First-principles data

distorted trirutile CrTa2O6 by r2SCAN+U+rVV10 => crystallographic density Dx 8.18 g/cc, signed distance to the hull of all other phases (positive above) 23 meV per atom
Cs2PdSb2 [Cmcm] by HSEsol => cell volume per atom 41.0 A^3/atom
Pb6SiO8 [F-43m] by r²SCAN => magnetization M 0.00 Bohr magnetons per atom
beta-boron trioxide [Cmc21], gap: HSE06 by the Bethe-Salpeter equation (on r2SCAN's bands) => lowest singlet exciton binding energy from the Bethe–Salpeter equation 1.327 eV, singlet–triplet energy gap ΔEST 316.8 meV
PH2F3 [P1] by r2SCAN+D4 => E_form -1.70 eV atom⁻¹
KCoO2 [I-42d], gap: own, wavelength: 589, thickness: 500 by r2SCAN+U with independent particles and r2SCAN+U's gap, at long wavelengths => long-wavelength refractive index (IPA) 2.21, zero-frequency birefringence at the independent-particle level 0.092
Cs2NiAs2 [Ibam] by HSE06 => computed band gap 0.00 eV
orthorhombic NaClO4 [Cmcm] by vdW-DF-cx => E_form -0.64 eV atom⁻¹ [observed: formation enthalpy -383.3 kJ/mol (298.15 K, evaluated thermochemical table)]
SrMnO3 [C2/m] by r²SCAN => E_form -2.62 eV atom⁻¹
Zr3N3TeF [Cmcm] by r²SCAN => magnetization M 0.00 Bohr magnetons per atom
2-manganese tetraphosphide by HSE06 => computed band gap 1.54 eV [observed: MnP4 (monoclinic 8-layer (8L), C2/c): band gap 0.28 eV (single crystal, thermal gap, twice the resistivity activation energy, resistivity vs temperature)]
LiTiSi2O6 [C2/c] by r²SCAN => E_form -2.97 eV atom⁻¹
ε1-Cu3Ge [Pmmn] by the RPA on formation and cohesion (on PBEsol's orbitals) => cohesive energy E_coh from ACFDT-RPA 3.36 eV atom⁻¹, RPA energy of formation ΔEf -0.02 eV atom⁻¹
YPtAs [P-62m] by r²SCAN => magnetization M 0.00 Bohr magnetons per atom
Hg2Be2V2F13 [P-1] by r2SCAN+U => crystallographic density Dx 2.33 g/cc, signed distance to the hull of all other phases (positive above) 36 meV per atom
Lu3O4I [Cmcm] by GGA-PBE => computed minimum direct energy gap 4.27 eV